First-principles data

Within LDA (VWN), Ca₂OS (space group P-4m2) is found to have an electron band mass of 0.51 m0.

Experiment gives unstrained Li3N (P6/mmm) a band gap of 2.2 eV (300 K). Within HSE06@PBE, Li3N (space group P6/mmm) (+1% uniaxial strain along [0001]) is found to have a computed energy gap of 2.03 eV.

Within LDA, RuNbO₄ (space group Cmmm) (remark: doubtful: it includes the strain energy of another functional's geometry) is found to have a ΔEf of -2.23 eV per atom.

Ni₂Ag₃ (space group P-3m1) was studied in PBE (remark: doubtful), where its DOS within ~0.2 eV of EF equals 0.945 states/eV per atom and its spin polarisation near the Fermi level equals -32.18 %.

Within PET-OMat-S (machine-learned potential), a sheet of ZrSSe is found to have an average in-plane Young's modulus of the sheet of 64.28 N/m.

iron selenide (space group P6₃/mmc) (uniaxial strain ε = -1.5% along [1-100]) was studied in PBEsol, where its mean lateral strain ε_lat equals 0.500 %.

Within PBEsol, ScMnC2 (space group R-3m) is found to have a net magnetization of 0.45 μ_B/atom.

Within LAK, VTaO₄ (space group I-4m2) is found to have an atomic volume of 12.5 Å3/atom.

Ti₅Ge₃ (space group P6₃/mcm) (uniaxial strain ε = -1% along [1-100]) was studied in PBEsol, where its mean lateral strain ε_lat equals 0.274 %.

Within PBE, Sr₂ScTaO₆ (space group P4/mmm) (remark: doubtful) is found to have a hole eff. mass (directional harmonic avg.) of 1.458 m0.

A freestanding sheet of Ga₃As₂N (cell parameters taken from Ga₃P₂N) was studied in HSE03, where its computed energy gap equals 1.72 eV.

Cd2Sn2S3Te (space group Pmmm) (at 3 GPa) was studied in PBE, where its DOS within ~0.2 eV of EF equals 0.198 states/eV per atom.

Measurements on MgO (Fm-3m) find a volume of 9.44 Å³/atom (diffraction). Within rVV10, MgO (space group P4/mmm) is found to have an atomic volume of 15.9 Å3/atom.

Within PBE, Zn2SnGeN4 (space group Pc) (-1.5% biaxial strain in the (010) plane) is found to have a cell parameter a of 5.318 Å, a unit cell dimension b of 6.749 Å, a c-axis lattice parameter of 5.613 Å, a density of 6.233 g/cm³, a mean nearest-neighbor separation of 1.958 Å and a min. Zn–1NN distance of 2.022 Å.

Within HSE06, a freestanding sheet of WSSe (remark: doubtful) is found to have an ionization potential of 6.15 eV.

Within EAM (force field), CoAgCu (space group P3m1) is found to have a C44 of 33.83 GPa, a Poisson's ratio (Voigt–Reuss–Hill average) of 0.368, a longitudinal sound velocity vl (polycrystalline) of 4.459 km s⁻¹, a polycrystalline shear wave velocity of 2.037 km s⁻¹ and an elastic-constant Debye temperature TD of 285.7 K.

NiCu₂Ti (space group F-43m) was studied in PBE, where its ΔEf equals -0.16 eV per atom.

yttrium orthoaluminate (space group R32) was studied in r2SCAN (remark: without LO-TO splitting), where its highest phonon wavenumber at q = 0 (without LO–TO splitting) equals 716 cm^-1.

CsAuF₂ (space group R-3m) was studied in revPBE, where its atomic volume equals 21.3 Å3/atom.

When unstrained GaSe (P63/mmc) is measured, the volume is 24.13 Å³/atom (diffraction). Within PET-MAD-S 1.6+D3(BJ) (machine-learned potential), gamma-gallium selenide (space group R3m) (biaxially strained by +1% in the (0001) plane) is found to have an atomic volume of 24.7 Å3/atom.

Within PBE, hafnium germanate (space group P-4m2) (8 GPa) is found to have an electron band mass of 0.26 m0.

Co₃PtSi₄ (space group R3) was studied in PBE, where its atomic volume equals 11.8 Å3/atom.

Within PBE, ordered Ta₀.₅Nb₀.₅Mo (space group P2/m) is found to have a DOS within ~0.2 eV of EF of 0.646 states/eV per atom and a mean magnitude of the group velocity on the Fermi surface of 6.161 10⁵ m/s.

Measurements on Ni2CuAl (alloy, Pm-3m) find a formation enthalpy of -155.6 kJ/mol (high-temperature direct reaction calorimetry). Ni₂CuAl (space group P3m1) was studied in r2SCAN, where its ΔEf equals -0.33 eV per atom.